Computed values

We ran PBEsol on δ-titanium hydride (Fm-3m) and found that its formation enthalpy is -0.59 eV per atom. In experiments on it, the formation enthalpy is -130.3 kJ/mol (reaction calorimetry with H2 gas at 323 K).
When the neutral aluminum vacancy (site 2 of 4) in Al4TeSeS2 (P3m1) (supercell of 32 atoms) is calculated with PBE+D3(BJ) (remark: doubtful: the moment doesn't fit the electron count, so bands are partly filled on this k-mesh), the net spin magnetization integrated over the cell is 0.556 μ_B and the largest atomic spin magnetic moment is 0.041 μ_B.
We ran r²SCAN on a cubic lithium sulfide(110) slab (film 6.0 angstroms in thickness) and found that its calculated smallest valence-to-conduction band gap at the same k-point is 3.869 eV.
When a substitutional molybdenum impurity in bcc tantalum (site fraction 1/32) is calculated with PBEsol, the DOS near EF (about ±0.4 eV) is 1.224 states/eV per atom.
We ran PBE on the (11-20) surface of PbCdTe2 (R-3m) (6.6 Å film) and found that its electron affinity is 4.38 eV.
We ran rev-vdW-DF2 on P substituting for Te in a sheet of CuTe (25% P) (remark: doubtful) and found that its work function is 4.85 eV.
When the neutral tellurium vacancy (site 2 of 4) in Sb2SeTe2 (P1) (pure-element reservoirs, 30-atom supercell) is calculated with r2SCAN+D3(BJ) (remark: doubtful: it includes the strain energy of another functional's geometry), the defect formation enthalpy ΔHf is 1.39 eV.
When the (110) surface of MgZrRuGa (F-43m) (6.8 Å film) is calculated with PBEsol, the work function is 4.04 eV.
We ran PBEsol on the (111) surface of L12 TiPd3 (Pm-3m) (8.9 Å film) and found that its work function is 5.10 eV.
When 2H-tin disulfide (P-3m1) is calculated with PBE+D3(BJ), the volume is 22.4 Å³/atom.
When the (11-20) surface of RbLuSe2 (R-3m) (6.2 Å film) is calculated with HSE06@PBE, the valence band maximum below the vacuum level is 4.63 eV.
When the neutral lithium interstitial in Th3P4-type hafnium(IV) nitride (supercell of 28 atoms) is calculated with LDA, the calculated width of the largest electronic gap close to EF is 0.855 eV and the calculated energy gap between occupied and unoccupied states is 0.000 eV. In the lab, undoped Hf3N4 (cubic Th3P4 type, I-43d) shows a band gap of 1.8 eV (nearly direct; spectroscopy combined with theory, soft X-ray spectroscopy).
When Co2BrCl5 (Amm2) is calculated with rev-vdW-DF2, the volume is 21.9 Å³/atom.
When gallium-site indium in AlGaB2N4 (Cm) (site fraction 1/4) is calculated with PBE0@PBE, the calculated width of the largest electronic gap close to EF is 5.367 eV and the calculated energy gap between occupied and unoccupied states is 5.367 eV.
We ran PBEsol+D3 on a neutral O interstitial in LiBO2 (I-42d) (32-atom cell, from the pure elements) (remark: doubtful: it includes the strain energy of another functional's geometry) and found that its defect formation enthalpy ΔHf is 2.58 eV.
We ran PBE+D3(BJ) on a 2D form of lithium hydroxide (P4/nmm) (3L) and found that its calculated electronic band gap is 3.90 eV.